Computed values

In the lab, Ca2NH (Fd-3m) shows a volume of 16.28 Å³/atom (293 K, diffraction). PET-OMat-S+D3(BJ) (machine-learned potential) predicts that Ca2NH in P-3m1 has an average volume per atom of 15.7 Å^3/atom.
DFT (PBEsol) predicts that PbGeCSi in P3m1 has a unit cell dimension a of 3.794 Å, a lattice parameter c of 6.304 Å, a D_calc of 6.761 g/cm³, a mean nearest-neighbour (NN) spacing of 2.120 Å and a separation of the closest pair of atoms of 1.889 Å.
As measured, ZrO2 (phase not stated) has an electron affinity of 2.5 eV. DFT (PBEsol) predicts that the (100) rutile-type zirconia surface in P4_2/mnm, #136 (9.7 Å film) has a CBM depth below vacuum of 3.63 eV.
As measured, CrSBr (Pmmn) has an optical gap of 1.33 eV (film, 1 layer, 4 K, micro-photoluminescence). HSE03 gives a 2D form of CrSBr (chromium sulfide bromide) in Pmmn, #59 (2 layers) a calculated energy band gap of 1.60 eV.
DFT (PBE) predicts that the (110) surface of GeSe2 in I-42d (15.0 Å film) has a VBM depth below vacuum of 6.12 eV.
DFT-LDA gives the (10-10) surface of Ge3Si in P63mc (7.0 Å film, hydrogen-capped) a calculated direct band gap of 0.996 eV.
DFT (PBE) predicts that the (001) β-cobalt surface (10.4 Å film) has a net spin moment of 1.69 μB per atom.
DFT (PBEsol) predicts that the neutral vacancy (VGe) in Ge (germanium) in P-3m1, #164 (36-atom cell) has a mean radial displacement of the defect's first coordination shell (positive outward) of -0.366 Å and a maximum atomic displacement in the host lattice of 0.459 Å.
In the lab, TiO2 (C2/m) shows a = 12.179, b = 3.741, c = 6.525 Å (powder, diffraction, on the paper's own axes) and a density of 3.73 g/cm³ (TiO2(B), monoclinic). DFT (PBE) gives bronze-phase titanium dioxide a unit cell dimension a of 12.28 Å, a length of lattice vector b of 3.759 Å, a lattice parameter c of 6.625 Å, a D_calc of 3.629 g/cm³, a mean nearest-neighbour (NN) spacing of 1.863 Å and a ∠(a, c) of the conventional cell of 107.0 °.
DFT (PBE) predicts that cubic antiperovskite Rb3OBr has an average volume per atom of 34.7 Å^3/atom.
DFT (PBEsol) gives CSi3O8 in P-4, #81 a unit cell dimension a of 4.571 Å, a lattice parameter c of 7.012 Å, a D_calc of 2.541 g/cm³, a mean nearest-neighbour (NN) spacing of 1.525 Å and a C–neighbour distance averaged over the 4 closest atoms of 1.396 Å.
DFT-LDA predicts that a neutral vacant Ti site (VTi) in B3 titanium carbide (32-atom cell) has a mean radial displacement of the defect's first coordination shell (positive outward) of 0.347 Å and a maximum atomic displacement in the host lattice of 0.347 Å.